Calculated properties

Calculations on Ca₃CSe (Pm3̄m) with DFT-PBEsol yield a ΔEf of -0.57 eV atom⁻¹.
Calculations on Co₃NiSiSn (P3m1) with DFT-PBEsol yield a calculated density of 8.913 g cm⁻³, an average nearest-neighbor distance ⟨dNN⟩ of 2.361 Å, a cell parameter a of 4.015 Å, a length of lattice vector c of 5.102 Å and an average distance from the Sn site to its 11 nearest neighbors of 2.594 Å.
Calculations on B₂NAs (R3m) with rSCAN (remark: doubtful: it includes the strain energy of another functional's geometry) yield a ΔEf of 0.08 eV atom⁻¹.
Calculations on Hf₂Ti₂NbN₅ (R3m) (+0.5% biaxial strain in the (0001) plane) with PET-OMat-S (machine-learned potential) yield an E_strain of 0.694 meV/atom and a half-trace of the in-plane stress tensor (compression negative) of 2.038 GPa.
Calculations on HfZr₅N₆ (P6̄m2) with DFT (LDA) (remark: doubtful: it includes the strain energy of another functional's geometry) yield a ΔEf of -2.13 eV atom⁻¹.
Calculations on HfZrN2 (P-6m2) (+1.5% biaxial strain in the (0001) plane) with PET-MAD-S 1.6 (machine-learned potential) yield an E_strain of 8.422 meV/atom and a half-trace of the in-plane stress tensor (compression negative) of 7.373 GPa.
With DFT-PBEsol, we obtain for AuInTeSe (R3m) a volume of 23.7 A^3/atom.
With DFT-PBE, we obtain for Zr₄CdAlC₂ (P6̄m2) (-1.5% biaxial strain in the (0001) plane) a volume of 17.5 A^3/atom.
Calculations on rhombohedral germanium(II) selenide (R3m) with DFT-PBE yield a bulk modulus B of 35 GPa. As measured, GeSe (Pnma) has a bulk modulus of 37.9 GPa.
With PBE+D3, we obtain for a sheet of InGaS2 (remark: doubtful) an EA of 4.55 eV.
With DFT (LDA), we obtain for zinc-blende GaP (F-43m) (+2% biaxial strain in the (110) plane, other dimensions held) a softest optical mode frequency at q = 0 (negative if unstable) of 345.6 1/cm.
With DFT-PBEsol, we obtain for Zr₃GeO₈ (I4̄2m) (+1.6% biaxial strain in the (001) plane) a volume of 11.1 A^3/atom. As measured, unstrained Zr3GeO8 (I-42m) has a volume of 10.91 Å³/atom (diffraction).
With SCAN, we obtain for C14 TiZn₂ (P6₃/mmc) (+3% biaxial strain in the (0001) plane) a computed energy gap of 0.00 eV.
With DFT (LDA), we obtain for gadolinium oxide bromide (P4/nmm) a magnetic moment per atom of 2.33 Bohr magnetons per atom.
With HSE06@PBE, we obtain for a nanosheet of ordered Sn₀.₇₅Ge₀.₂₅Te a computed lowest direct band-gap energy E_dir of 0.956 eV.
Calculations on tetragonal strontium tin oxide (I4/mcm) with DFT-PBE yield a ΔEf of -2.15 eV atom⁻¹.